DFT results

PBEsol run on VTi₄N₄ [I4/m], Nb(V), 1 in 4 finished: lattice constant a = 6.564 Å, lattice constant c = 4.225 Å, mean distance from the doped site to its 4 nearest neighbours = 2.127 Å, change in volume per atom = 1.295 %
r²SCAN run on Ti₃Ge₂ [P4/mbm] finished: lattice constant a = 6.770 Å, lattice constant c = 3.497 Å
r²SCAN run on modified-fluorite ruthenia, Al(Ru), 1 in 8 finished: lattice constant a = 4.818 Å, mean distance from the doped site to its 6 nearest neighbours = 1.954 Å, change in volume per atom = -1.244 %
r²SCAN run on CaC6 [P63/mmc], B substituting for C, 8.33% B finished: lattice constant a = 4.383 Å, lattice constant c = 8.897 Å, mean distance from the doped site to its 3 nearest neighbours = 1.512 Å, change in volume per atom = 1.706 %
r²SCAN run on Rh₅AgSe₈ [F4̄3m], Te(Se) (next to 4 Rh), 3.12% Te finished: lattice constant a = 10.46 Å, mean distance from the doped site to its 4 nearest neighbours = 2.603 Å, change in volume per atom = 0.613 %
r²SCAN run on Ca3SiO [Imma], C substituting for Si, 1 in 6 finished: lattice constant a = 6.629 Å, lattice constant b = 9.362 Å, lattice constant c = 6.562 Å, change in volume per atom = -1.836 %
PBEsol run on chalcopyrite cadmium tin diarsenide, O(As), 25% O finished: lattice constant a = 5.907 Å, lattice constant c = 11.34 Å, mean distance from the doped site to its 4 nearest neighbours = 2.255 Å, change in volume per atom = -11.48 %
r²SCAN run on β-trigermanium tetranitride [P6₃/m], Ag(Ge), 8.33% Ag finished: lattice constant a = 8.079 Å, lattice constant c = 3.076 Å, mean distance from the doped site to its 4 nearest neighbours = 2.130 Å, change in volume per atom = 1.103 %
r²SCAN run on eta-Sn₄Au [Ccce] finished: lattice constant a = 6.492 Å, lattice constant b = 12.04 Å, lattice constant c = 6.536 Å, density = 8.737 g/cm³, mean distance to the nearest neighbour = 2.892 Å, shortest distance between two atoms = 2.892 Å [experimental value: a = 6.516 Å (298 K, Bond X-ray diffractometry, on the paper's own axes); Sn4Au (Aea2): density = 8.931 g/cm³ (297.8 K, specific gravity of alloy at this composition)]
PBEsol run on Sn₄ZnPd₃La₂ [C222], Al(Sn) (site 1 of 3), 1 in 12 finished: lattice constant a = 6.351 Å, lattice constant b = 6.353 Å, lattice constant c = 10.87 Å, mean distance from the doped site to its 4 nearest neighbours = 2.544 Å, change in volume per atom = -1.143 %
r²SCAN run on Sc2SnAs [R-3m], Hf substituting for Sc, 1 in 14 finished: lattice constant a = 3.785 Å, lattice constant c = 21.90 Å, mean distance from the doped site to its 3 nearest neighbours = 2.633 Å, change in volume per atom = -0.392 %
r²SCAN run on Sn₃TiS₄Te₄ [Cm], Cl(Te) (site 1 of 3), 1 in 8 finished: lattice constant a = 13.27 Å, lattice constant b = 7.916 Å, lattice constant c = 7.715 Å, mean distance from the doped site to its 3 nearest neighbours = 2.804 Å, change in volume per atom = -0.572 %